formula & symmetry & case & method & volume [Å³ per atom] & experiment \\
\hline
cubic NiCu$_{2}$Al & F$\bar{4}$3m & at 3 GPa & EAM (force field) & 12.7 & - \\
trigonal CdZn$_{3}$SeTe$_{3}$ & P3m1 & - & PBE & 30.0 & - \\
tetragonal ZrSiO$_{4}$ & I$\bar{4}$m2 & - & MACE-MPA-0+D3(BJ) (machine-learned potential) & 11.6 & ZrSiO4 (I41/amd): volume 10.97 Å³/atom (diffraction) \\
rhombohedral AgLiCl$_{2}$ & R$\bar{3}$m & +0.5% uniaxial strain along [0001] & MACE-MPA-0+D3(BJ) (machine-learned potential) & 18.6 & - \\
orthorhombic ordered Sn$_{0.25}$Si$_{0.25}$Ge$_{0.5}$ & Fmm2 & +2% biaxial strain in the (001) plane & PBEsol & 26.8 & - \\
orthorhombic NbRu$_{3}$O$_{8}$ & Cmmm & at 4 GPa & PBEsol & 10.5 & - \\
LaAgO2 & R-3m & -2% uniaxial strain along [0001] & LDA & 18.6 & - \\
orthorhombic CoAl$_{2}$ & Cmmm & - & LDA & 12.2 & - \\